Computed values

vdW-DF2 run on Mg1 Pt2 Zr2 [P4/mbm], neutral vacant Mg site, supercell size: 30 atoms, reference: pure elements (remark: doubtful: it includes the strain energy of another functional's geometry) finished: formation energy E_f = 1.46 eV
r2SCAN meta-GGA run on Ni2CuAl2 [R3m], (11-20) surface, 5.3 Å film finished: D(E) averaged from about 0.2 eV below to about 0.2 eV above E_F = 0.560 states/eV per atom
BEEF-vdW run on Cu1 F3 [Im-3], Pt dopant on a Cu site, substitution level 1/8 finished: D(E) averaged from about 0.4 eV below to about 0.4 eV above E_F = 0.620 states/eV per atom
DFT (PBEsol) run on Al8N7P [Cm], neutral N vacancy (site 6 of 7), 32-atom cell, from the pure elements finished: formation energy E_f = 4.09 eV
vdW-DF3-opt1 run on LaAl [Cmcm] finished: D(E) averaged from about 0.4 eV below to about 0.4 eV above E_F = 0.709 states/eV per atom
TASK run on ZnAl2Te4 [I-4], Pb substituting for Al (site 2 of 2), 1 in 10 finished: total spin magnetic moment of the cell = 0.978 μB, largest local spin magnetic moment μ_spin = 0.127 μB
SCAN+rVV10 run on Ge5 Pb1 Se5 Sn1 Te2 [Imm2] (remark: doubtful: it includes the strain energy of another functional's geometry) finished: heat of formation = -0.19 eV per atom
r2SCAN+rVV10 run on S2 Ta1 [R-3m], Pt dopant on a Ta site, dopant: Pt, 12.5% finished: unit-cell parameter a = 3.377 Å, cell length c = 35.94 Å, mean dopant–neighbour distance over the 6 closest atoms = 2.460 Å, lattice volume change on a per-atom basis = 0.443 %
r2SCAN meta-GGA run on Hf1 Nb2 O8 Ti1 [Cmm2], Bi dopant on a Ti site, substitution level 1/4 finished: unit-cell parameter a = 6.782 Å, b = 6.794 Å, cell length c = 6.290 Å, mean dopant–neighbour distance over the 6 closest atoms = 2.292 Å, lattice volume change on a per-atom basis = 2.630 %
vdW-DF2 run on Co1 Ni2 W1 [I4/mmm], (100) facet, d_slab = 5.2 Å finished: D(E) averaged from about 0.2 eV below to about 0.2 eV above E_F = 1.152 states/eV per atom, spin polarization P close to the Fermi level = -25.08 %, largest local spin magnetic moment μ_spin = 1.161 μB
HSE06 hybrid DFT run on Ba1 Nb2 O6 [Pbam], Ru dopant on a Nb site, substitution level 1/8 finished: calculated maximum gap around the Fermi energy = 2.637 eV, calculated energy of the lowest unoccupied state relative to the highest occupied state = 2.637 eV, total spin magnetic moment of the cell = 3 μB, largest local spin magnetic moment μ_spin = 1.719 μB [lab value: undoped Ba1 Nb2 O6 (C2221): band gap = 3.84 eV (powder, diffuse reflectance)]
r2SCAN meta-GGA run on Cu1 Y3 Zn2 [P4/mmm] finished: heat of formation = -0.35 eV per atom
DFT (PBEsol) run on Cu1 Pt4 [I4/m] finished: C33 = 319.8 GPa, C44 = 99.19 GPa, Voigt-Reuss-Hill Poisson ratio ν_VRH = 0.376, longitudinal sound velocity v_l (polycrystalline) = 4.295 km s⁻¹, isotropic aggregate V_S = 1.915 km s⁻¹, Debye characteristic temperature from elastic data = 264.5 K
DFT (PBEsol) run on C3 Ge4 Si5 [P3m1], neutral vacant Si site (site 4 of 5), supercell size: 48 atoms, reference: pure elements (remark: doubtful: a label or description may not fit the structure that was computed) finished: formation energy E_f = -2.11 eV
r2SCAN meta-GGA run on Hf1 Sc3 [Pmmn] finished: volume = 23.9 Å3/atom
r2SCAN+rVV10 run on Cd3SnTe4 [I-42m], neutral Sn vacancy, 32-atom cell (remark: doubtful) finished: total spin magnetic moment of the cell = 0.500 μB, largest local spin magnetic moment μ_spin = 0.066 μB